| Compound | Symmetry | Case | Theory | Remark | Result | expt. |
|---|---|---|---|---|---|---|
| AlIrLiZr | F-43m | - | SevenNet-l3i5 (machine-learned potential) | without LO-TO splitting | highest optical phonon frequency at Γ 312 1/cm | - |
| L10 PtV | - | ε_biax = -2% in the (001) plane | DFT (r2SCAN) | - | relative change in the (001) interplanar spacing 1.415 % | - |
| NaBiF6 | R-3 | - | DFT (LDA) | - | conduction-band effective mass 1.03 m0 | - |
| CsLaTe2 | R3m | - | DFT (r2SCAN) | - | theoretical E_g 2.10 eV | - |
| K2SrGeCl6 | R3 | - | DFT (r2SCAN) | - | low-frequency dielectric constant 12.5 | - |
| In2Al3As5 | I-4m2 | - | PET-OMAD-S (machine-learned potential) | - | V/N 24.9 Å³/atom | - |
| AsGa3InNP2 | Pmm2 | ε_biax = +3% in the (001) plane | MACE-MPA-0 (machine-learned potential) | - | lowest optical phonon frequency at Γ (imaginary shown as negative) 73.21 1/cm | - |
| AsMn2 | P4/nmm | - | DFT (r2SCAN) | - | average DOS within approximately ±0.2 eV of the Fermi level 0.515 states/eV per atom; spin polarization near the Fermi level -6.70 %; highest spin magnetic moment among all atomic sites 4.009 μ_B | ordered moment = 3.5 μB (for Mn, neutron powder diffraction) |